Computed values

Within r2SCAN, Nb2Ru2CN (Imm2) is found to have a DOS within ~0.2 eV of EF of 0.744 states/eV per atom, an unscreened plasma energy averaged over polarisation directions of 3.081 eV and an orientationally averaged ρλ figure of merit of 13.00 10⁻¹⁶ Ω m².
Within LDA, ordered BaSe0.8Te0.2 (I4/m) is found to have a hole effective mass (harmonic mean over directions) of 0.413 m₀.
TlGa2AlAs4 (I-42m) was studied in r²SCAN+SOC, where its CBM effective mass equals 0.04 m₀.
Within r²SCAN+SOC, TiPd6In (P4/mmm) is found to have a DOS within ~0.2 eV of EF of 0.400 states/eV per atom.
PH4Br (phosphonium bromide) (P4/nmm) (under +1.5% shear between [100] and [001]) was studied in HSE06+D3, where its mean distance to the closest neighbouring atom equals 1.600 Å, its minimum distance from Br to its nearest neighbors equals 2.596 Å and its longest center-to-vertex distance in the Br coordination polyhedron equals 2.654 Å.
Within LDA, BaSbAs (Amm2) is found to have a formation energy per atom of -0.83 eV per atom.
Within rVV10, O (oxygen) (P3_221) (remark: doubtful: it relaxed to a cell whose proportions differ from the given one's by over 8%) is found to have a min. optical phonon freq. at Γ (imag. as negative) of 31.66 cm⁻¹.
Within PBEsol, Cd3Nd (Fm-3m) (remark: not the ground state) is found to have a calculated band gap of 0.00 eV.
SbAsP6 (R3) was studied in r2SCAN, where its unit-cell parameter a equals 8.203 Å, its unit-cell parameter c equals 9.083 Å, its crystal density equals 3.600 g/cm3 and its mean distance to the closest neighbouring atom equals 2.290 Å.
Mg2Hg3S4Te (R3m) was studied in r2SCAN, where its min. optical phonon freq. at Γ (imag. as negative) equals 19.39 cm⁻¹.
Within PBEsol, Li2TlPO4 (I-42m) is found to have a static k value of 13.2.
CuBiS2 (Pnma) was studied in PET-MAD-S 1.6 (machine-learned potential), where its average volume per atom equals 22.1 Å³ per atom. Measurements on it find a volume of 21.81 Å³/atom (diffraction).
B2 RuZr (Pm-3m) was studied in HSEsol, where its calculated band gap equals 0.00 eV.
Within PET-OMat-S (machine-learned potential), In4Ga3AlP8 (P-4m2) is found to have a G_VRH of 37.38 GPa, an E_Hill of 94.81 GPa, a c11 of 125.2 GPa, a c12 of 28.23 GPa, a c13 of 50.80 GPa and a c33 of 103.2 GPa.
beta-zinc molybdate was studied in r2SCAN, where its average volume per atom equals 10.9 Å³ per atom. When ZnMoO4 (P-1) is measured, the volume is 14.27 Å³/atom (diffraction).
Within HSE06+D3(BJ), VNO2F6 (Cmmm) (at a pressure of 1 GPa) is found to have a calculated band gap of 5.20 eV.
Cs2PbCl2At2 (I4/mmm) was studied in BEEF-vdW, where its calculated Eg (direct) equals 2.498 eV.
Within r²SCAN+rVV10, Zr2PtS2Se4 (P3m1) (remark: without LO-TO splitting) is found to have an ω_max(Γ) of 323 cm⁻¹.
CsKNaLiTe2 (Pmm2) was studied in WC, where its energy relative to the composition-weighted average of CsKNa2Te2 and CsKLi2Te2 in their P4mm forms equals 19.43 meV atom⁻¹.
Within PBEsol, AuGeAs2 (C2/m) (at 10 GPa) is found to have a min. optical phonon freq. at Γ (imag. as negative) of 57.41 cm⁻¹.
Within PET-MAD-S 1.6 (machine-learned potential), TiPb (Cmcm) is found to have an average volume per atom of 22.2 Å³ per atom.
Within PBEsol, Rb2CaMgF6 (Fm-3m) is found to have a calculated band gap of 6.92 eV.
Within PBEsol, Au2Cd (Immm) is found to have a DOS within ~0.2 eV of EF of 0.295 states/eV per atom, an average electron speed at the Fermi level of 12.81 10⁵ m/s, a G_VRH of 24.13 GPa, an E_Hill of 68.34 GPa, a Poisson's ratio (Voigt–Reuss–Hill average) of 0.416 and a longitudinal sound speed in the polycrystalline material of 3.263 km/s.
Within mBEEF, MgAgAl4 (C2/m) (+1.6% biaxial strain in the (001) plane) is found to have an average volume per atom of 17.0 Å³ per atom.